Calculated properties

compound  symmetry  system  measured  method  volume [Å³/atom]
CoCuSbP  P3m1  +2% (11-20) biaxial strain  -  DFT (LDA)  15.4
ordered Hf₀.₅Zr₀.₅O₂  P-4m2  -  -  SevenNet-0+D3(BJ) (machine-learned potential)  11.2
siderite (iron carbonate)  R-3c  +1.6% (0001) biaxial strain  unstrained FeCO3 (R-3c): volume 9.76 Å³/atom (diffraction)  DFT-PBE  9.9
Sr₂VSbO₆  P4/mmm  -  -  DFT-PBE  12.9
magnesium titanate (MgTiO₃)  P4mm  -  MgTiO3 (R-3): volume 10.25 Å³/atom (diffraction)  AM05  12.5
FeCoS₂  R-3m  -  -  PET-OMat-S (machine-learned potential)  13.8
CdBi₄Te₇  P-3m1  pressure: 4 GPa  -  GFN1-xTB (tight binding)  28.5
HfSiCSn  P3m1  -  -  rVV10  18.4
magnesium metasilicate (MgSiO₃)  Imm2  -  MgSiO3 (Pbca): volume 10.39 Å³/atom (diffraction)  DFT-r2SCAN  8.6
Ge₂HfZrO₆  R3m  -  -  AM05  14.1
BaWO₃  Pm-3m  -  -  PET-MAD-S 1.6 (machine-learned potential)  13.2
Pt  Fm-3m  -  volume 15.09 Å³/atom (diffraction)  PET-MAD-S 1.6 (machine-learned potential)  15.4
CoNi2Sn6  I4/mmm  -2.4% biaxial strain in the (001) plane  -  WC  19.0
BiSb₃S₂Te₄  Cm  -  -  PET-MAD-S 1.6+D3(BJ) (machine-learned potential)  30.4
AgNi₂Sb  R-3m  pressure: 4.5 GPa  -  PET-OMat-S (machine-learned potential)  14.8
PbCaSb4O12  P-31m  -2% uniaxial strain along [1-100]  -  PET-MAD-S 1.6 (machine-learned potential)  14.1
Ba₂BiNbO₆  P4/mmm  -  -  WC  15.8
ordered Sc₀.₇₅In₀.₂₅N  P2₁/m  -  -  SevenNet-l3i5+D3(BJ) (machine-learned potential)  11.6
Ti₂CGe MAX phase  P6₃/mmc  -  -  PET-OMat-S (machine-learned potential)  13.4
ordered In₀.₅Ga₀.₅Se  P-3m1  +1.2% (0001) biaxial strain  -  PBE+D3(BJ)  27.4
trigonal Se  P3221  -3% uniaxial strain along [1-100]  unstrained Se (P3121): volume 26.10 Å³/atom (diffraction)  PET-OMAD-S+D3(BJ) (machine-learned potential)  22.1
layered perovskite distrontium ruthenate  I4/mmm  uniaxially strained by -2% along [100]  unstrained Sr2RuO4 (I4/mmm): volume 13.60 Å³/atom (diffraction)  DFT-PBE  13.8
AlB₃N₄  Pmm2  pressure: 4 GPa  -  PBE+D3(BJ)  9.4
SrZrO3  Cmcm  -2.25% biaxial strain in the (001) plane  unstrained SrZrO3 (Pnma): volume 13.79 Å³/atom (diffraction)  DFT-PBEsol  13.4